DFT results

Q: What does HSE06@PBE give for the point defect P_As (q = 0) (site 4 of 5) in Al6PAs5 (P3m1) (36-site supercell)?
A: The calculated maximum bandgap in the neighbourhood of the Fermi energy is 2.036 eV and the calculated electronic gap between occupied and empty levels is 2.036 eV.

Task: estimate the HSE06 result for B3 aluminium phosphide.
Answer: calculated maximum bandgap in the neighbourhood of the Fermi energy 2.332 eV and calculated electronic gap between occupied and empty levels 2.332 eV
In experiments on it, the band gap is 2.45 eV (300 K).

Q: What does mBJ give for the point defect As_Se (site 2 of 6) in MgCd2Se3 (P3m1) (substitution level 1/18) (remark: doubtful)?
A: The calculated maximum bandgap in the neighbourhood of the Fermi energy is 1.615 eV.

Task: estimate the HSE06 result for lanthanum yttriate (P3m1).
Answer: calculated maximum bandgap in the neighbourhood of the Fermi energy 5.550 eV and calculated electronic gap between occupied and empty levels 5.550 eV

Task: estimate the LDA result for the point defect Te_P in GaAl2PAs2 (Cm) (substitution level 1/6).
Answer: calculated maximum bandgap in the neighbourhood of the Fermi energy 1.422 eV and calculated electronic gap between occupied and empty levels 0.000 eV

Task: estimate the r²SCANh result for Ga substituting for Sn in SnGeSiN4 (Cc) (1 in 4) (remark: doubtful: the moment doesn't fit the electron count, so bands are partly filled on this k-mesh).
Answer: calculated maximum bandgap in the neighbourhood of the Fermi energy 2.535 eV, calculated electronic gap between occupied and empty levels 0.000 eV, total spin magnetic moment of the cell 0.750 μB and maximum atom-resolved spin moment 0.148 μB

Task: estimate the HSEsol result for Ca2AsCl (P3m1) (at a (0001) biaxial strain of +1.5%, indices referred to the ordered structure's axes).
Answer: calculated maximum bandgap in the neighbourhood of the Fermi energy 2.417 eV and calculated electronic gap between occupied and empty levels 2.417 eV

Task: estimate the PBE+D3 result for GeSi3O8 (Pmmm).
Answer: calculated maximum bandgap in the neighbourhood of the Fermi energy 3.545 eV and calculated electronic gap between occupied and empty levels 3.545 eV

Q: What does HSE06 give for Hf2TiVO8 (Pm) (remark: doubtful)?
A: The calculated maximum bandgap in the neighbourhood of the Fermi energy is 2.769 eV.

Task: estimate the r2SCAN result for the point defect Bi_Mg (site 1 of 2) in ordered Mg0.75Zn0.25O (Cmmm) (substitution level 1/18).
Answer: calculated maximum bandgap in the neighbourhood of the Fermi energy 3.180 eV and calculated electronic gap between occupied and empty levels 0.000 eV

Task: estimate the HSE06 result for a neutral Te vacancy in Mg2STe (P3m1) (36-atom cell).
Answer: calculated maximum bandgap in the neighbourhood of the Fermi energy 2.202 eV and calculated electronic gap between occupied and empty levels 2.202 eV

Task: estimate the revPBE+D3 result for Ge substituting for N (site 4 of 4) in alpha-Si3N4 (P31c) (1 in 16).
Answer: calculated maximum bandgap in the neighbourhood of the Fermi energy 2.273 eV and calculated electronic gap between occupied and empty levels 0.635 eV
As measured, undoped Si3N4 (P31c) has an optical gap of 5.6 eV (powder, diffuse reflectance edge).

Task: estimate the PBE0@PBE result for AlBNP (P3m1).
Answer: calculated maximum bandgap in the neighbourhood of the Fermi energy 1.772 eV and calculated electronic gap between occupied and empty levels 1.772 eV

Q: What does PBE give for the point defect Li_i (q = 0) in SnGeSi10 (P1) (24-site supercell)?
A: The calculated maximum bandgap in the neighbourhood of the Fermi energy is 0.315 eV and the calculated electronic gap between occupied and empty levels is 0.000 eV.

Task: estimate the PBEsol result for a neutral Se vacancy (site 2 of 3) in Mg2Zn4Se3Te3 (P3m1) (36-atom cell).
Answer: calculated maximum bandgap in the neighbourhood of the Fermi energy 1.014 eV and calculated electronic gap between occupied and empty levels 1.014 eV

Q: What does HSE06+D3(BJ) give for a neutral Si vacancy in SnSi3C4 (P-43m) (32-atom cell)?
A: The calculated maximum bandgap in the neighbourhood of the Fermi energy is 1.512 eV and the calculated electronic gap between occupied and empty levels is 0.540 eV.

Q: What does PBEsol give for S substituting for P (next to 2 Al and 2 Ga) in Ga4Al4P3As5 (Pm) (1 in 6)?
A: The calculated maximum bandgap in the neighbourhood of the Fermi energy is 0.613 eV and the calculated electronic gap between occupied and empty levels is 0.000 eV.

Q: What does HSE06+D3(BJ) give for delafossite AgInO2 (R-3m)?
A: The calculated maximum bandgap in the neighbourhood of the Fermi energy is 1.665 eV and the calculated electronic gap between occupied and empty levels is 1.665 eV.
In the lab, it shows a band gap of 2.1 eV (3-layer polytype, powder, diffuse reflectance).

Q: What does LDA give for the point defect V_Zn (q = 0) (site 1 of 2) in 4H-zinc(II) sulfide (32-site supercell) (remark: doubtful: the moment doesn't fit the electron count, so bands are partly filled on this k-mesh)?
A: The calculated maximum bandgap in the neighbourhood of the Fermi energy is 1.719 eV and the calculated electronic gap between occupied and empty levels is 0.000 eV.
Measurements on undoped ZnS (4H, P63mc) find a band gap of 3.85 eV.

Q: What does PBE0 give for ZrSnSe4 (P-3m1)?
A: The calculated maximum bandgap in the neighbourhood of the Fermi energy is 1.722 eV and the calculated electronic gap between occupied and empty levels is 1.722 eV.

Q: What does HSE06@PBE give for the point defect Sn_Si (q = 0) (site 1 of 2) in ordered Sn0.25Ge0.25Si0.5O2 (Cmm2) (24-site supercell)?
A: The calculated maximum bandgap in the neighbourhood of the Fermi energy is 4.634 eV and the calculated electronic gap between occupied and empty levels is 4.634 eV.

Q: What does PBE give for the point defect Mg_Si (next to 1 Ge and 3 Si) in ordered Ge0.4Si0.6 (Cm) (substitution level 1/18)?
A: The calculated maximum bandgap in the neighbourhood of the Fermi energy is 0.268 eV and the calculated electronic gap between occupied and empty levels is 0.000 eV.

Task: estimate the WC result for the point defect V_O (q = 0) (next to 1 Si) in ordered ZrGe0.5Si0.5O4 (I-4) (24-site supercell).
Answer: calculated maximum bandgap in the neighbourhood of the Fermi energy 1.966 eV and calculated electronic gap between occupied and empty levels 1.966 eV

Task: estimate the HSE06 result for ordered Sn0.5Ge0.5Se2 (I-4) (at a (001) biaxial strain of +0.8%).
Answer: calculated maximum bandgap in the neighbourhood of the Fermi energy 2.230 eV and calculated electronic gap between occupied and empty levels 2.230 eV

Q: What does PBE+D3(BJ) give for 2H-molybdenum(IV) sulfide (at a (0001) biaxial strain of +3.6%)?
A: The calculated maximum bandgap in the neighbourhood of the Fermi energy is 0.390 eV and the calculated electronic gap between occupied and empty levels is 0.390 eV.

Task: estimate the LDA result for Ga2AlP3 (P3m1).
Answer: calculated maximum bandgap in the neighbourhood of the Fermi energy 1.296 eV and calculated electronic gap between occupied and empty levels 1.296 eV

Q: What does PBEsol give for the point defect V_In (q = 0) (site 2 of 2) in ScIn2GaO6 (R3) (40-site supercell)?
A: The calculated maximum bandgap in the neighbourhood of the Fermi energy is 2.404 eV and the calculated electronic gap between occupied and empty levels is 0.000 eV.

Task: estimate the r²SCAN+rVV10 result for LiGaMo2O8 (P-1).
Answer: calculated maximum bandgap in the neighbourhood of the Fermi energy 3.752 eV and calculated electronic gap between occupied and empty levels 3.752 eV

Task: estimate the PBEsol0 result for K2Pb2PSb (P3m1).
Answer: calculated maximum bandgap in the neighbourhood of the Fermi energy 1.208 eV and calculated electronic gap between occupied and empty levels 1.208 eV

Q: What does HSE06@PBE give for ordered MoSe0.5Te1.5 (P3m1) (remark: doubtful)?
A: The calculated maximum bandgap in the neighbourhood of the Fermi energy is 1.092 eV and the calculated electronic gap between occupied and empty levels is 1.092 eV.

Task: estimate the WC result for a freestanding sheet of Sb2Ge3O9.
Answer: calculated maximum bandgap in the neighbourhood of the Fermi energy 4.143 eV and calculated electronic gap between occupied and empty levels 4.143 eV

Q: What does PBE+D3(BJ) give for the point defect Zn_i (q = 0) in MgZn2Te3 (Pmm2) (24-site supercell)?
A: The calculated maximum bandgap in the neighbourhood of the Fermi energy is 0.380 eV and the calculated electronic gap between occupied and empty levels is 0.337 eV.